Computed values

Q: What does HSE06@PBE give for B1 sodium fluoride ((001) in-plane biaxial strain of +0.5%)?
A: The calculated minimum vertical band gap is 8.392 eV.
In experiments on unstrained NaF (Fm-3m), the band gap is 11.5 eV.

Q: What does PBEsol give for cubic zinc oxide (ZnO) [F4̄3m] ((001) in-plane biaxial strain of +2.25%)?
A: The calculated minimum vertical band gap is 0.517 eV.
As measured, unstrained ZnO (zinc blende, F-43m) has a band gap of 3.27 eV.

Q: What does LDA give for tetragonal ordered Ge₀.₂₅Si₀.₇₅ [P4̄m2] ([110]–[001] shear strain: +3%) (remark: doubtful: the gap is so narrow that the bands may be crossed or inverted)?
A: The calculated minimum vertical band gap is 0.422 eV.

Task: estimate the r2SCAN result for half-Heusler TiNiGe [F-43m] (at 3 GPa).
Answer: calculated minimum vertical band gap 1.663 eV

Task: estimate the PBE0@PBE result for rhombohedral NaTlO₂ [R3̄m].
Answer: calculated minimum vertical band gap 2.554 eV

Task: estimate the HSE06 result for rhombohedral boron subphosphide (B₆P) [R3̄m].
Answer: calculated minimum vertical band gap 3.516 eV

Task: estimate the r2SCAN result for cesium silver bismuth chloride double perovskite [Fm3̄m].
Answer: calculated minimum vertical band gap 3.175 eV

Q: What does PBEsol give for 2H-ScCuO2 [P63/mmc]?
A: The calculated minimum vertical band gap is 2.345 eV.
As measured, ScCuO2 (3-layer polytype, R-3m) has an optical gap of 3.88 eV (powder, UV-vis absorption spectra).

Task: estimate the PBE result for layered lithium cobalt oxide (P = 15 GPa).
Answer: calculated minimum vertical band gap 1.168 eV

Q: What does HSE03 give for cubic scandium bromide (ScBr₃) [Pm3̄m]?
A: The calculated minimum vertical band gap is 3.471 eV.
Measurements on ScBr3 (R-3) find an optical gap of 3.5 eV (p to d band edge, approximate, optical absorption).

Task: estimate the TASK result for rutile-type silica (under uniaxial strain of +1% in the [100] direction).
Answer: calculated minimum vertical band gap 7.865 eV
Measurements on unstrained SiO2 (P42/mnm) find an optical gap of 8.75 eV (single crystal, 290 K, optical absorption threshold).

Task: estimate the PBE0 result for orthorhombic ScY₂AlN₄ [Cmmm].
Answer: calculated minimum vertical band gap 2.156 eV